Computed values

## Pd2Ni3 (space group Immm)
PET-OMat-S (machine-learned potential) results
enthalpy of formation: 0.03 eV atom⁻¹

## PtSSe (space group #11)
GGA-PBE results
remark: doubtful: it includes the strain energy of another functional's geometry
enthalpy of formation: -0.36 eV atom⁻¹

## Ge2N2O (space group #36)
GGA-PBE results
enthalpy of formation: -0.51 eV atom⁻¹

## Hf4Se7Te (space group #6)
DFT-LDA results
remark: doubtful: it includes the strain energy of another functional's geometry
enthalpy of formation: -1.25 eV atom⁻¹

## chalcopyrite MgSiAs2 (space group #122)
AM05 results
remark: doubtful: it includes the strain energy of another functional's geometry
enthalpy of formation: -0.29 eV atom⁻¹

## B1 YN
GGA-PBEsol results
enthalpy of formation: -1.88 eV atom⁻¹
experimental value: formation enthalpy -71.5 kcal/mol (fcc, 298 K)

## Hf3Zr3N4 (space group #8)
GGA-PBE results
remark: doubtful: it includes the strain energy of another functional's geometry
enthalpy of formation: -1.34 eV atom⁻¹

## BiSbI6 (space group #149), isolated sheet, 1 layer thick
PET-MAD-S 1.6+D3(BJ) (machine-learned potential) results
enthalpy of formation: -0.65 eV atom⁻¹

## In6Ga4P6SbAs3 (space group #6)
rSCAN results
remark: doubtful: it includes the strain energy of another functional's geometry
enthalpy of formation: -0.34 eV atom⁻¹

## AgCu2Sn (space group #25)
revPBE results
remark: doubtful: it includes the strain energy of another functional's geometry
enthalpy of formation: 0.10 eV atom⁻¹

## CsRbTeBr6 (space group F-43m)
PET-OMAD-S (machine-learned potential) results
enthalpy of formation: -1.20 eV atom⁻¹

## Zr3CN2 (space group #71)
GGA-PBE results
enthalpy of formation: -1.51 eV atom⁻¹

## TiAl (space group #187)
GGA-PBEsol results
enthalpy of formation: -0.26 eV atom⁻¹
experimental value: TiAl (P4/mmm): formation enthalpy -72.81 kJ/mol

## In2Ga2BAlAs6 (space group #8)
r2SCAN meta-GGA results
remark: doubtful: it includes the strain energy of another functional's geometry
enthalpy of formation: -0.30 eV atom⁻¹

## Zr2SiGe (space group #31)
GGA-PBE results
remark: doubtful: it includes the strain energy of another functional's geometry
enthalpy of formation: -0.86 eV atom⁻¹

## Pt4Bi3Sb5 (space group #146)
SCAN results
remark: doubtful: it includes the strain energy of another functional's geometry
enthalpy of formation: -0.50 eV atom⁻¹

## InI3O9 (space group P63)
GGA-PBE results
remark: doubtful
enthalpy of formation: -0.61 eV atom⁻¹

## HgMgTe2 (space group #160)
GGA-PBEsol results
enthalpy of formation: -0.48 eV atom⁻¹

## KNaSb2O6 (space group #146)
GGA-PBE results
enthalpy of formation: -1.63 eV atom⁻¹

## Ta12SnGeSi2 (space group #202)
GGA-PBEsol results
enthalpy of formation: -0.22 eV atom⁻¹

## ZnCdHg2S4 (space group #111)
GGA-PBEsol results
enthalpy of formation: -0.52 eV atom⁻¹

## InGaSe2 (space group R3m), sheet, 1 layer
PET-OMat-S (machine-learned potential) results
remark: doubtful: it includes the strain energy of another functional's geometry
enthalpy of formation: -0.53 eV atom⁻¹

## WHfS4 (space group Pmma)
DFT-LDA results
enthalpy of formation: -1.16 eV atom⁻¹

## MgCd2ZnSO3 (space group #6)
GGA-PBE results
enthalpy of formation: -1.24 eV atom⁻¹